First-principles data

In experiments on CW2 (Pbcn), a = 4.719, b = 6.017, c = 5.181 Å (single crystal, single-crystal X-ray diffraction, on the paper's own axes). In experiments on CW2 (phase not stated), the density is 17.3 g/cm³. With PBEsol, we obtain for CW<sub>2</sub> in Pbcn a lattice parameter a of 4.715 Å, a lattice constant b of 6.045 Å, a c-axis lattice parameter of 5.184 Å, a calculated density of 17.07 g/cm3, an average nearest-neighbor distance of 2.098 Å and a minimum distance between any two atoms of 2.098 Å.

Calculations on ZrSnS3Se in P3m1 with PBE+D3(BJ) yield a lattice parameter a of 3.680 Å and a c-axis lattice parameter of 11.78 Å.

In experiments on Pb2Pd (I4/mcm), a = 6.859, c = 5.838 Å. Calculations on Pb<sub>2</sub>Pd in I4/mcm with PBE yield a lattice parameter a of 7.012 Å, a c-axis lattice parameter of 5.935 Å, a calculated density of 11.85 g/cm3, an average nearest-neighbor distance of 3.000 Å and a minimum distance between any two atoms of 2.967 Å.

Calculations on substitutional As on the Se site (AsSe) in ordered WS<sub>1.5</sub>Se<sub>0.5</sub> in P3m1 (1 out of 4) with rev-vdW-DF2 yield a lattice parameter a of 3.204 Å, a c-axis lattice parameter of 12.51 Å, a mean distance between the dopant and its 3 nearest neighbours of 2.567 Å and a per-atom volume change ΔV/V<sub>0</sub> of -0.353 %.